{"formula": "Na3Ca3P2Sb", "sg": "P-62m", "xc": "AM05", "mean atomic volume [Å³/atom]": 24.3}
{"formula": "In2TaNbO8", "sg": "P2", "case": "-0.75% biaxial strain in the (010) plane", "xc": "DFT-r2SCAN", "total (electronic + ionic) dielectric constant": 17.9}
{"formula": "rhombohedral AgK4Cl5", "sg": "R-3m, #166", "xc": "PBEsol0", "lowest optical-branch frequency at the BZ center (negative for an imaginary mode) [cm^-1]": 39.87}
{"formula": "tetragonal PtRu", "sg": "P4/mmm, #123", "case": "lattice parameters set to FePt values", "xc": "AM05", "remark": "without LO-TO splitting", "highest optical phonon frequency at Γ [cm^-1]": 247}
{"formula": "calcite-type MgCO3", "case": "at 15 GPa", "xc": "DFT-r2SCAN", "modulus of rigidity (Hill average) [GPa]": 95.16, "aggregate Young's modulus Y (VRH) [GPa]": 244.2, "C11 [GPa]": 383.4, "C12 [GPa]": 129.9, "C13 [GPa]": 120.0, "experiment": "MgCO3 (R-3c) at ambient pressure: C11 260.3 GPa (Brillouin spectroscopy), C13 58.8 GPa (ultrasonic); MgCO3 (magnesite, R-3c) at ambient pressure: shear modulus 68 GPa (single crystal, 298 K, isotropic average), Young's modulus 169.7 GPa, C12 75.6 GPa"}
{"formula": "monoclinic Cd3PClI2", "sg": "Pm, #6", "xc": "DSH", "calculated bandgap [eV]": 2.88}
{"formula": "LaMnSbO6", "sg": "P312", "xc": "DFT (LDA)", "magnetic moment per atom [μB per atom]": 0.33}
{"formula": "orthorhombic Al3BP2As2", "sg": "Pmm2, #25", "xc": "GFN1-xTB (tight binding)", "mean atomic volume [Å³/atom]": 19.1}
{"formula": "MoCu2Al", "sg": "P2/m", "xc": "DFT-PBEsol", "N(E) within ~0.2 eV of EF [states/eV per atom]": 0.488, "⟨vF⟩ [10⁵ m/s]": 3.704, "modulus of rigidity (Hill average) [GPa]": 43.80, "aggregate Young's modulus Y (VRH) [GPa]": 121.0, "Drude plasma energy ħω_p averaged over directions [eV]": 4.681, "(ρλ)_avg over directions [10⁻¹⁶ Ω m²]": 12.38}
{"formula": "HfZrSi", "sg": "P4/nmm", "xc": "PET-OMat-S (machine-learned potential)", "ΔEf [eV/atom]": -0.59}
{"formula": "rhombohedral TaLaCa2O6", "sg": "R-3, #148", "case": "at 5 GPa", "xc": "DD-RSH-CAM+SOC", "calculated lowest direct bandgap [eV]": 6.891}
{"formula": "monoclinic SnCuYS3", "sg": "P2_1/m, #11", "xc": "SevenNet-l3i5 (machine-learned potential)", "ΔEf [eV/atom]": -1.05}